First-principles data

Compound  Symmetry  System  Method  Remark  Result  experiment
Sn₂Ge₃ (tin germanide)  C2/m, no. 12  Si_{Ge} center (site 2 of 3), substitution level 1/18  HISS  -  density of states within about 0.4 eV of the Fermi energy 0.037 states/eV per atom  -
intermetallic Pd₃In  Pm3̄m, no. 221  Fe_{Pd} center, substitution level 1/24  PBEsol  -  density of states within about 0.4 eV of the Fermi energy 0.688 states/eV per atom; spin polarization P close to the Fermi level -14.70 %; total magnetization of the cell 4.662 Bohr magnetons; largest on-site spin moment 3.306 Bohr magnetons  -
2H-BaNiO₃  P6₃/mmc, no. 194  -  PBEsol+U  -  V/N 12.6 Å³/atom  volume = 13.20 Å³/atom (diffraction)
LiPrO₂ (lithium praseodymium oxide)  P2₁/c, no. 14  (010) facet, 6.0 Å thin film  MACE-MPA-0 (machine-learned potential)  -  γ_surf 0.99 J m⁻²  -
intermetallic MoFe₄  I4/m, no. 87  -  EAM (force field)  -  bulk modulus B 184 GPa  -
LiBi3O4At2  Amm2  -  r2SCAN+D3(BJ)  -  E_f -1.35 eV atom⁻¹  -
Sr2CuGe2  C2/m  -  r2SCAN  -  a-axis lattice constant 11.53 angstrom; length of lattice vector b 4.399 angstrom; lattice constant c 11.15 angstrom; calculated density 5.031 g/cm^3; mean nearest-neighbour (NN) spacing 2.783 angstrom; lattice angle β of the conventional cell 116.3 °  -
Ag₄Si (silver silicide)  P4̄2₁c, no. 114  (001) facet, 8.6 Å thin film  r2SCAN  doubtful: it includes the strain energy of another functional's geometry  γ_surf 1.13 J m⁻²  -